Calculated properties

When NaPF4 (space group R-3m) is calculated with r²SCAN (remark: doubtful), the unit cell dimension c is 16.68 Å.
When CdI2-type nickel(IV) oxide is calculated with PBE+D3(BJ) (remark: doubtful), the unit cell dimension c is 4.394 Å.
We ran GGA-PBE on NaLiSn₄O₆ (space group P3̄m1, #164) (remark: doubtful) and found that its unit cell dimension c is 20.39 Å.
We ran r2SCAN+D3(BJ) on Ti₂CS₂ (space group I4/mmm, #139) (remark: doubtful) and found that its unit cell dimension c is 10.65 Å.
We ran GGA-PBE on PbFCl-type SrFI (remark: doubtful) and found that its unit cell dimension c is 9.945 Å. When it is measured, c = 8.833 Å.
We ran GGA-PBEsol on tetragonal barium metatitanate ((001) in-plane biaxial strain of -0.75%) (remark: doubtful) and found that its unit cell dimension c is 4.076 Å and its relative change in the (001) interplanar spacing is 0.982 %. Experiment gives unstrained BaTiO3 (tetragonal perovskite, P4mm) a = 3.992, c = 4.032 Å.
When SnSi₅C₆ (space group P3m1, #156) ((101̄0) in-plane biaxial strain of -1.2%) is calculated with GGA-PBEsol, the unit cell dimension c is 15.42 Å, the ρ is 4.149 g/cm3, the average nearest-neighbor distance is 1.885 Å, the min. Sn–1NN distance is 2.036 Å, the longest Sn–X distance (X = first-shell neighbor) is 2.162 Å and the relative change in the (101̄0) interplanar spacing is 0.485 %.
When Ga₂TeSe (space group P6̄m2, #187) ([112̄0] axis strained uniaxially by +1%) is calculated with PBE+D3(BJ), the unit cell dimension c is 16.23 Å, the ρ is 5.246 g/cm3, the average nearest-neighbor distance is 2.512 Å, the min. Se–1NN distance is 2.523 Å, the longest Se–X distance (X = first-shell neighbor) is 2.533 Å and the average transverse strain is -0.216 %.
When CuAu-ordered copper indium disulfide ([100] axis strained uniaxially by +1%) is calculated with GGA-PBEsol, the unit cell dimension c is 5.413 Å, the ρ is 4.826 g/cm3, the average nearest-neighbor distance is 2.338 Å, the min. Cu–1NN distance is 2.288 Å, the longest Cu–X distance (X = first-shell neighbor) is 2.292 Å and the average transverse strain is -0.329 %. When unstrained CuInS2 (chalcopyrite, I-42d) is measured, the density is 4.75 g/cm³. When unstrained CuInS2 (P-4m2) is measured, a = 3.932, c = 5.498 Å (single crystal, single-crystal X-ray diffraction).
When Al₃V₃N₈ (space group P6̄, #174) ([11̄00] axis strained uniaxially by -1.6%) is calculated with GGA-PBEsol, the unit cell dimension c is 3.124 Å, the ρ is 3.321 g/cm3, the average nearest-neighbor distance is 1.774 Å, the min. N–1NN distance is 1.726 Å, the longest N–X distance (X = first-shell neighbor) is 1.925 Å and the average transverse strain is 0.584 %.
We ran GGA-PBE on Sn₃Si (space group P4̄m2, #115) ((100) in-plane biaxial strain of -1.5%) and found that its unit cell dimension c is 6.277 Å, its ρ is 5.058 g/cm3, its average nearest-neighbor distance is 2.696 Å, its min. Sn–1NN distance is 2.650 Å, its longest Sn–X distance (X = first-shell neighbor) is 2.821 Å and its relative change in the (100) interplanar spacing is 1.023 %.
We ran r²SCAN on Nb₄TiN₅ (space group I4/mmm, #139) ((100) in-plane biaxial strain of -0.5%) and found that its unit cell dimension c is 22.05 Å, its ρ is 7.780 g/cm3, its average nearest-neighbor distance is 2.146 Å, its min. N–1NN distance is 2.041 Å, its longest N–X distance (X = first-shell neighbor) is 2.275 Å and its relative change in the (100) interplanar spacing is 0.428 %.
We ran r²SCAN on Al2NP (space group R3m) (+1% uniaxial strain along [1-100]) and found that its unit cell dimension c is 17.33 Å, its ρ is 2.728 g/cm3, its average nearest-neighbor distance is 2.025 Å, its min. P–1NN distance is 2.247 Å, its longest P–X distance (X = first-shell neighbor) is 2.337 Å and its average transverse strain is -0.225 %.
We ran GGA-PBEsol on ReMoO6 (space group P6/mmm) (+1% biaxial strain in the (10-10) plane) and found that its unit cell dimension c is 7.641 Å, its ρ is 5.224 g/cm3, its average nearest-neighbor distance is 1.890 Å, its min. Re–1NN distance is 1.882 Å, its longest Re–X distance (X = first-shell neighbor) is 1.908 Å and its relative change in the (101̄0) interplanar spacing is -0.330 %.
We ran GGA-PBE on Sr₂RuSnO₆ (space group I4/m, #87) ((100) in-plane biaxial strain of -0.5%) (remark: not the ground state) and found that its unit cell dimension c is 8.154 Å, its ρ is 6.210 g/cm3, its average nearest-neighbor distance is 2.128 Å, its min. Ru–1NN distance is 1.977 Å, its longest Ru–X distance (X = first-shell neighbor) is 2.038 Å and its relative change in the (100) interplanar spacing is 0.465 %.
When Pt2CuAl (space group P4/mmm) (-0.5% biaxial strain in the (100) plane) is calculated with GGA-PBE, the unit cell dimension c is 3.514 Å, the ρ is 14.21 g/cm3, the average nearest-neighbor distance is 2.654 Å, the min. Al–1NN distance is 2.654 Å, the longest Al–X distance (X = first-shell neighbor) is 2.827 Å and the relative change in the (100) interplanar spacing is 0.508 %.
We ran GGA-PBEsol on Rh₃Te₈ (space group R3̄, #148) ([11̄00] axis strained uniaxially by -1.5%) and found that its unit cell dimension c is 10.95 Å, its ρ is 8.492 g/cm3, its average nearest-neighbor distance is 2.634 Å, its min. Te–1NN distance is 2.632 Å, its longest Te–X distance (X = first-shell neighbor) is 2.891 Å and its average transverse strain is 0.404 %.
When Hf₄TiN₅ (space group R3̄m, #166) is calculated with GGA-PBEsol (remark: doubtful), the unit cell dimension c is 38.38 Å.
We ran GGA-PBEsol on InGa₃C₃ (space group P6̄m2, #187) and found that its unit cell dimension c is 9.756 Å and its ρ is 6.133 g/cm3.
We ran GGA-PBE on GeSiO₄ (space group I4̄, #82) ((110) in-plane biaxial strain of +1.5%) and found that its unit cell dimension c is 7.631 Å, its ρ is 2.809 g/cm3, its average nearest-neighbor distance is 1.669 Å, its min. Ge–1NN distance is 1.772 Å, its longest Ge–X distance (X = first-shell neighbor) is 1.772 Å and its relative change in the (110) interplanar spacing is -0.912 %.
When NbMoN₂ (space group P3̄m1, #164) ((101̄0) in-plane biaxial strain of +2.4%) is calculated with GGA-PBE, the unit cell dimension c is 5.899 Å, the ρ is 8.339 g/cm3, the average nearest-neighbor distance is 2.215 Å, the min. Mo–1NN distance is 2.204 Å, the longest Mo–X distance (X = first-shell neighbor) is 2.219 Å and the relative change in the (101̄0) interplanar spacing is -1.683 %.
We ran GGA-PBEsol on HfSiC₂ (space group R3m, #160) (remark: doubtful) and found that its unit cell dimension c is 16.69 Å.
We ran PBE+D3(BJ) on MoReS₂Se₂ (space group P6̄m2, #187) ([112̄0] axis strained uniaxially by +1.5%) and found that its unit cell dimension c is 12.44 Å, its ρ is 7.716 g/cm3, its average nearest-neighbor distance is 2.464 Å, its min. Mo–1NN distance is 2.401 Å, its longest Mo–X distance (X = first-shell neighbor) is 2.411 Å and its average transverse strain is -0.341 %.
We ran PBE+D3(BJ) on diindium trisulfide (space group R3̄m, #166) ([11̄00] axis strained uniaxially by +2%) and found that its unit cell dimension c is 26.21 Å, its ρ is 4.862 g/cm3, its average nearest-neighbor distance is 2.581 Å, its min. In–1NN distance is 2.524 Å, its longest In–X distance (X = first-shell neighbor) is 2.888 Å and its average transverse strain is -0.618 %. In experiments on unstrained In2S3 (β, I41/amd), the density is 4.63 g/cm³ (300 K).